We ran PBEsol on S substituting for O (site 1 of 3) in HfTi3O8 [C222] (1 in 24) and found that its cell length a is 5.451 Å, its b-axis length is 9.808 Å, its cell parameter along the c axis is 5.471 Å, its avg. dopant–NN distance (3 neighbors) is 2.349 Å and its atomic volume change ΔΩ/Ω0 is 1.890 %. We ran PBE on the (010) surface of orthorhombic PtSi (film thickness 3.6 Å) and found that its surface energy σ is 1.08 J/m². We ran PBEsol on Nb8HfN9 [C2, #5] (middle dopant–dopant configuration) and found that its defect pairing energy (negative when pairing is favourable) is 0.059 eV. When NiPtV [Pmmm, #47] is calculated with r²SCAN, the electronic density of states near the Fermi level (within about 0.2 eV) is 0.758 states/eV per atom. When the (110) surface of NiCoSi4 [C2/m, #12] (film thickness 10.8 Å) is calculated with PBE+rVV10L (remark: doubtful: it includes the strain energy of another functional's geometry), the surface energy σ is 2.02 J/m². We ran PBE on NiRuGeSi [Pm, #6] and found that its theoretical bandgap is 0.00 eV. We ran r²SCAN on the (11-20) surface of Sn2GeSTe2 [P3m1, #156] (film thickness 6.3 Å) and found that its CBM depth below vacuum is 4.11 eV. When Bi3Sr2K5 [I4/mmm, #139] is calculated with PBEsol, the formation energy per atom is -0.55 eV per atom. We ran PET-MAD-S 1.6 (machine-learned potential) on a neutral Si vacancy defect (Vac_Si) in GeSiS4 [I-4, #82] (30-atom supercell, referenced to the pure elements) and found that its defect formation energy is 4.00 eV. We ran AM05 on a neutral H vacancy defect (Vac_H) in α-NaH2N (32 atoms/cell) (remark: doubtful) and found that its theoretical largest energy gap near the Fermi level is 1.391 eV. When cuprite Cu2O is calculated with SevenNet-l3i5+D3(BJ) (machine-learned potential), the volume is 12.6 A^3/atom. Experiment gives it a volume of 12.97 Å³/atom (diffraction). When the (11-20) surface of hexagonal MgB2 (film thickness 7.6 Å) is calculated with vdW-DF-cx (remark: doubtful: it includes the strain energy of another functional's geometry), the surface energy σ is 3.00 J/m². We ran PBEsol on Ti2TaPd3Ge3 [Amm2] and found that its volume is 15.3 A^3/atom. When orthorhombic ZnSiN2 is calculated with HSE06+D3(BJ), the theoretical bandgap is 4.67 eV. When the (001) surface of rock-salt NaF [Fm-3m] (11.3 Å film) is calculated with r2SCAN+D3(BJ), the CBM depth below vacuum is 0.49 eV. When an As dopant on a Pb site (As_Pb) (6-fold site) in shandite-type Pb2Rh3Se2 (substitution level 1/8) is calculated with PBEsol, the substitution energy is 0.55 eV. When SnSiO4 [P21/c, #14] is calculated with PBEsol, the volume is 9.8 A^3/atom. We ran PBEsol on CrF3 [R-3c, #167] and found that its largest atomic spin magnetic moment is 2.819 μ_B. As measured, it has an ordered moment of 3 μB (for Cr, 4.2 K). When the (010) surface of GeSiN2O [Cm, #8] (film thickness 6.0 Å) is calculated with HSEsol, the CBM depth below vacuum is 4.23 eV. When neutral antisite Si on the Ge sublattice (Si_Ge) (site 3 of 5) in SiGe [Cm, #8] (30 atoms/cell) is calculated with HSE06@PBE, the theoretical largest energy gap near the Fermi level is 1.239 eV and the theoretical energy separation between the highest filled and lowest empty states is 1.239 eV. Experimentally, Si0.5Ge0.5 (alloy, amorphous) has an optical gap of 1.45 eV (film, hydrogenated a-Si,Ge:H, about 50 at.% Ge, glow discharge, Tauc plot). We ran PBEsol on the (100) surface of B19 WIr [Pmma] (6.7 Å film) and found that its work function Φ is 5.20 eV. When NbSrO3 [Pnma, #62] is calculated with PBEsol, the theoretical bandgap is 0.00 eV. We ran SevenNet-l3i5+D3(BJ) (machine-learned potential) on SiSeS [I212121, #24] and found that its polycrystalline shear modulus in the Voigt-Reuss-Hill approximation is 18.45 GPa, its modulus of elasticity (Hill average) is 45.32 GPa, its mixing enthalpy with respect to I-42d SiS2 and I-42d SiSe2 is 6.590 meV per atom, its Voigt-Reuss-Hill Poisson ratio ν_VRH is 0.229, its aggregate compressional wave velocity VP is 3.962 km s⁻¹ and its polycrystalline transverse sound velocity is 2.350 km s⁻¹. We ran PBEsol on As substituting for Se in Hg4Te3Se [P-43m] (1 in 4) and found that its substitution energy is 0.80 eV. When SnSc2PbO6 [R3, #146] is calculated with PBEsol, the formation energy per atom is -2.49 eV per atom. When neutral antisite Nb on the Ti sublattice (Nb_Ti) in NbTiH4 [R-3m, #166] (24 atoms/cell) is calculated with revPBE, the electronic density of states near the Fermi level (within about 0.4 eV) is 0.361 states/eV per atom. We ran SevenNet-l3i5 (machine-learned potential) on the (10-10) surface of YAl2N3 [P-3m1] (5.4 Å film) and found that its surface energy σ is 2.44 J/m². We ran LDA on an ultrathin sheet of GeBiSbSe4 [R3m, #160] (2L) (remark: doubtful) and found that its work function Φ is 5.84 eV. We ran PBE on the (110) surface of TiZrSi4 [F222, #22] (film thickness 4.3 Å) (remark: doubtful) and found that its electronic density of states near the Fermi level (within about 0.2 eV) is 0.433 states/eV per atom. When neutral antisite Mg on the Ag sublattice (Mg_Ag) in AuAg3Mg4 [Im-3m, #229] (64 atoms/cell) is calculated with r²SCAN, the electronic density of states near the Fermi level (within about 0.4 eV) is 0.275 states/eV per atom. When the (001) surface of Ru [Fm-3m, #225] (film thickness 9.4 Å) is calculated with CHGNet 0.3.0 (machine-learned potential), the surface energy σ is 2.01 J/m². We ran PBEsol on BiSc2O4Br [P4/mmm, #123] and found that its cell length a is 3.887 Å, its cell parameter along the c axis is 9.520 Å, its ρ_calc is 5.113 g/cm³, its mean nearest-neighbor separation is 2.170 Å and its minimum interatomic distance is 2.049 Å.